DFT results

crystal, space group, case, expt., theory, result
Ge(OH)Cl, C2/m, -, -, r2SCAN+rVV10, computed band gap 3.2 eV
Bi₂O₂Se, I4/mmm, -, volume 18.49 Å³/atom (diffraction), r2SCAN+rVV10, atomic volume 18 A^3/atom
Sc₂Ni₂Zn, P4/mbm, "(301) surface, no spin", -, r²SCAN, vacuum work function 3.5 eV
CsNa₂AsO₄, I4̄2m, -, -, Boltzmann equation in r2SCAN+rVV10, "off-diagonal fraction κ_OD/κ_L at 300 K (BTE, r2SCAN) 15.00 %; ratio of maximum to minimum directional lattice thermal conductivity at 300 K from the Boltzmann transport equation with the r2SCAN functional 1.23; 300 K lattice thermal conductivity (LTC) in the lowest-κ direction from r2SCAN Boltzmann transport calculations 1.49 W/m-K; average frequency-normalised phonon linewidth at 300 K (Boltzmann transport, r2SCAN) 4.60 %; mean phonon thermal conductivity κ_ph at 300 K calculated using r2SCAN with van der Waals corrections 1.71 W/m-K"